Simulation summary

α-MnMoO₄ (C2/m) | BLYP | spin contribution to the Mn magnetic moment 3.99 Bohr magnetons
alpha-MnS, at the r2SCAN geometry | PBEsol with its own U and V | spin contribution to the Mn magnetic moment 4.45 Bohr magnetons; vs lab value: ordered moment = 5 μB (α, for Mn, 4.2 K)
Mn3Al2Si3O12 (Ia-3d) | PBE+D3 (remark: D3 may have made this false) | spin contribution to the Mn magnetic moment 4.24 Bohr magnetons
strontium manganese arsenide (SrMn₂As₂) (P-3m1) | HSE06 | spin contribution to the Mn magnetic moment 4.33 Bohr magnetons; vs lab value: ordered moment = 3.6 μB (trigonal CaAl2Si2-type, for Mn, neutron diffraction)